monoclinic ordered WReTe₀.₅S₀.₅Se₃ (Pm)
functional: r²SCAN+rVV10
average distance between S and its 3 nearest neighbours: 2.388 Å
average distance between Te and its 3 nearest neighbours: 2.700 Å

hexagonal NaBeAs (P-6m2)
functional: MACE-MPA-0 (machine-learned potential)
cell volume per atom: 19.1 A^3/atom
experiment: NaBeAs (P63/mmc): volume 18.85 Å³/atom (diffraction)

orthorhombic CsLiCdTeSe (C222₁)
functional: SOGGA
E_form: -0.92 eV per atom

MgZn3Se3Te (Amm2), -1.5% biaxial strain in the (001) plane
functional: DFT (PBEsol)
cell volume per atom: 24.4 A^3/atom

cubic MgYCu₂ (Fm-3m)
functional: HSE06 hybrid DFT
calculated band gap E_g: 0.00 eV

SnGe5Si2 (Cmm2), +1.5% biaxial strain in the (001) plane
functional: vdW-DF2
density of states within about 0.2 eV of the Fermi energy: 0.067 states/eV per atom
strain-induced change in total energy: 2.854 meV atom⁻¹
average in-plane stress (tensile positive): 1.250 GPa

cubic Nb₃Rh (Pm-3n), +1.5% biaxial strain in the (001) plane
functional: HSE06 hybrid DFT
cell volume per atom: 17.2 A^3/atom
experiment: unstrained Nb3Rh (Pm-3n): volume 16.73 Å³/atom (diffraction)

hexagonal Hf₄ZnC₂P (P-6m2)
functional: MS0
calculated band gap E_g: 0.00 eV

orthorhombic Pb₃SiGe₄ (Amm2)
functional: optB88-vdW
E_form: 0.29 eV per atom

orthorhombic Ga₃NP₂ (Imm2), -0.8% biaxial strain in the (001) plane
functional: MS-PBEl
cell volume per atom: 17.0 A^3/atom

tetragonal Ag₂BC₂ (I4/mmm), on the lattice of Mg2BC2
functional: HSE12
remark: without LO-TO splitting
highest-frequency Γ mode without LO–TO splitting: 1621 1/cm

YGe3 (Cmcm), +2.4% biaxial strain in the (010) plane
functional: r2SCAN meta-GGA
calculated band gap E_g: 0.00 eV